First-principles data

HSE06@PBE run on GeSSe, sheet (remark: doubtful) finished: electron affinity (EA) = 5.3 eV
LDA run on YIn2N3 [Immm] (remark: doubtful: the gap is so narrow that the bands may be inverted) finished: electron effective mass = 0.08 mₑ
PBEsol run on PbSnGe2 [P-4m2] (remark: without LO-TO splitting) finished: maximum zone-center phonon frequency (no LO-TO splitting) = 211 cm^-1
LDA run on Ga4AsN3 [P-43m] (remark: without LO-TO splitting) finished: maximum zone-center phonon frequency (no LO-TO splitting) = 536 cm^-1
PBE run on V3Hf2Ta3C8 [Pm], +3% biaxial strain in the (100) plane, other dimensions held finished: mean nearest-neighbor separation = 2.161 Å, shortest center-to-vertex distance in the C coordination polyhedron = 2.055 Å, longest C bond length in the first coordination shell = 2.493 Å
PBEsol run on PbSi2N4 [P2_1/m] finished: B0 = 170 GPa
PBEsol run on ordered Ta0.5Nb0.5C [P4/mmm], biaxially strained by +2% in the (110) plane finished: electronic DOS in a window of about ±0.2 eV centered on the Fermi energy = 0.344 states/eV per atom, average electron speed at the Fermi level = 8.415 10⁵ m/s, E_strained − E_unstrained = 20.59 meV atom⁻¹, half-trace of the in-plane stress tensor (compression negative) = 14.28 GPa
PBEsol run on BaSn2 [P-3m1] finished: atomic volume = 35 Å^3/atom [experiment: volume 34.65 Å³/atom (293 K, diffraction)]
WC run on RbAsF6 [R-3] finished: calculated band gap Eg = 5.1 eV
MACE-MPA-0 (machine-learned potential) run on TiWRuAl2 [I4mm], +2% uniaxial strain along [100], other dimensions held finished: E_strained − E_unstrained = 5.231 meV atom⁻¹, axial stress under uniaxial loading (tensile positive) = 5.496 GPa
LDA run on BN [P-6m2], started as WC type finished: electronic DOS in a window of about ±0.2 eV centered on the Fermi energy = 0.208 states/eV per atom, average electron speed at the Fermi level = 8.820 10⁵ m/s, structural energy difference relative to the P-6m2 form = 2470 meV atom⁻¹
HSE03 run on Ge2PBr, two-dimensional structure, under an in-plane biaxial strain of -2% finished: electron affinity (EA) = 4.1 eV
PBE run on γ-Li3AsO4, biaxially strained by -0.75% in the (001) plane (remark: doubtful) finished: directionally averaged hole effective mass (harmonic mean) = 3.572 mₑ
PBE run on InScGaN3 [P3m1] finished: atomic volume = 11 Å^3/atom
SevenNet-0 (machine-learned potential) run on TaNO [C2/m], -0.5% uniaxial strain along [010] finished: E_strained − E_unstrained = 0.253 meV atom⁻¹, axial stress under uniaxial loading (tensile positive) = -1.164 GPa
PET-OMat-S (machine-learned potential) run on NbZrHf2N4 [P3m1], under 5 GPa finished: atomic volume = 12 Å^3/atom